SCAN+rVV10 predicts that tetragonal Zn₄AuPt₃ in No. 123 (remark: doubtful: it includes the strain energy of another functional's geometry) has an energy of formation of -0.53 eV per atom.

r2SCAN gives trigonal Sn₄Ni₅Co₃ in No. 156 a density of states within about 0.4 eV of the Fermi level of 0.614 states/eV per atom, a spin polarisation near the Fermi level of -32.94 % and a largest spin moment on one atom of 1.600 μB.

In the lab, Mn2P (P-62m) shows a volume of 12.26 Å³/atom (diffraction). revTPSS predicts that hexagonal Mn₂P in No. 194 (remark: doubtful: it relaxed to a cell whose proportions differ from the given one's by over 8%) has a volume of 10.9 Å³ per atom.

PBEsol predicts that monoclinic PdPt₂CoSi₄ in No. 6 has an energy of formation of -0.70 eV per atom.

PBEsol gives hexagonal AuScCd in No. 189 a volume of 19.4 Å³ per atom.

PBEsol gives rhombohedral CoAg₂Ru₂ in No. 160 a volume of 14.1 Å³ per atom.

HSE06 gives monoclinic AlBi₂S₄I in No. 12 a calculated band gap of 2.16 eV.

PBEsol gives cubic ZnCu₄Zr in No. 216 a volume of 13.3 Å³ per atom.

HSE12s predicts that C7H3F2As in P21/m (at 2 GPa) has a mean electron mass of 2.09 electron masses.

PET-OMat-S (machine-learned potential) gives Y4AlS3 in I4/mmm an energy of formation of -1.58 eV per atom.

MACE-MPA-0 (machine-learned potential) predicts that hexagonal AuNb₂C in No. 194 has a volume of 15.2 Å³ per atom.

PET-OMat-S (machine-learned potential) predicts that rhombohedral MoW₄Ta₂ in No. 166 has an energy of formation of -0.12 eV per atom.

SevenNet-l3i5 (machine-learned potential) predicts that trigonal Ga₂PSb in No. 156 has a volume of 24.9 Å³ per atom.

sX-LDA gives rhombohedral ZnMg₄S₅ in No. 160 a calculated band gap of 3.50 eV.

PET-OMat-S (machine-learned potential) predicts that rhombohedral Al₄RhNi₂ in No. 166 has a volume of 13.8 Å³ per atom.

PBEsol gives tetragonal AlNi₁₂P₃ in No. 123 a bulk modulus of 227 GPa.

HSEsol predicts that tetragonal Cr₂ScGe₂ in No. 139 ((001)-plane biaxial strain: -1.5%) has a volume of 16.4 Å³ per atom.

LDA predicts that orthorhombic ZnHgMgTe₃ in No. 44 has a mean electron mass of 0.07 electron masses.

BEEF-vdW gives rhombohedral Cu₃AlTi in No. 160 (R3m configuration, 50% heteroatomic pairs) (remark: doubtful: it includes the strain energy of another functional's geometry) an energy relative to the R3m order with 57% unlike pairs of 12.95 meV/atom.

LDA predicts that rhombohedral Zr₂WHfC₄ in No. 166 has a density of states within about 0.2 eV of the Fermi level of 0.239 states/eV per atom.

HSE06 predicts that tetragonal Ti₂ZrMoO₈ in No. 89 (pressure: 1.5 GPa) has a calculated band gap of 1.78 eV.

PBEsol gives trigonal Ti₂N₂Te in No. 164 a bulk modulus of 133 GPa.

r2SCAN gives monoclinic MoSr₃O₆ in No. 12 (uniaxial [010] strain of -1.5%) an energy relative to the unstrained cell of 1.404 meV/atom and a uniaxial stress, positive in tension of -1.922 GPa.

MACE-MPA-0 (machine-learned potential) predicts that hexagonal CoVSi in No. 189 has a lowest optical phonon at the zone centre (negative if imaginary) of 118.1 cm⁻¹.